We ran PET-OMat-S (machine-learned potential) on NiPt6Co (P4/mmm, No. 123) and found that its energy of formation is -0.07 eV per atom.
In the lab, unstrained GaCd2AgS4 (orthorhombic, Pmn21) shows an optical gap of 2.15 eV (300 K). We ran GLLB-SC on wurtz-stannite GaCd2AgS4 (-4.5% biaxial strain in the (001) plane) and found that its calculated band gap is 2.13 eV.
We ran r2SCAN on silver thioarsenate (Pmn21, No. 31) (+2% biaxial strain in the (100) plane, other dimensions held) and found that its hole mass (harmonic mean over directions) is 0.951 m_e, its energy relative to the unstrained cell is 6.434 meV/atom and its mean in-plane stress, positive in tension is 2.278 GPa.
When Hf2ZnC (P63/mmc) is calculated with PBEsol, the density of states within about 0.2 eV of the Fermi level is 0.621 states/eV per atom.
We ran PBEsol+D3 on PbLa2SrO6 (R-3, No. 148) and found that its hole mass (harmonic mean over directions) is 1.150 m_e.
In experiments on unstrained LuTaO4 (P2/c), the volume is 11.92 Å³/atom (diffraction). When M'-LuTaO4 (P2/c) (+0.75% biaxial strain in the (010) plane) is calculated with PET-MAD-S 1.6+D3(BJ) (machine-learned potential), the volume is 11.8 Å³ per atom.
We ran r2SCAN on ordered IrGa0.2Al0.8 (P4/mmm, No. 123) (on the lattice of Co5GaAl4) and found that its elastic constant C33 is 768.4 GPa, its elastic constant C44 is 252.9 GPa, its Poisson's ratio (Hill average) is 0.316, its longitudinal speed of sound in a polycrystal is 7.005 km/s, its transverse speed of sound in a polycrystal is 3.634 km/s and its elastic Debye temperature is 539.6 K.
When SrCaO2 (P-3m1) is calculated with MACE-MPA-0 (machine-learned potential), the energy of formation is -2.85 eV per atom.
We ran rVV10 on C4H2N10O7 (Pc, No. 7) (remark: doubtful) and found that its mean electron mass is 7.78 electron masses.
We ran vdW-DF on D022 InPd3 (+3.6% shear strain between [100] and [001]) and found that its density of states within about 0.2 eV of the Fermi level is 0.385 states/eV per atom, its mean Fermi velocity is 6.650 10⁵ m/s, its energy relative to the unstrained cell is 4.256 meV/atom and its shear stress is 2.084 GPa.
When Hf5Te4 (I4/m, No. 87) is calculated with PBEsol, the volume is 23.4 Å³ per atom.
When Ni2Pt3Fe4 (C2/m, No. 12) is calculated with PBEsol, the mean distance from the Ni site to its 12 nearest neighbours is 2.603 Å.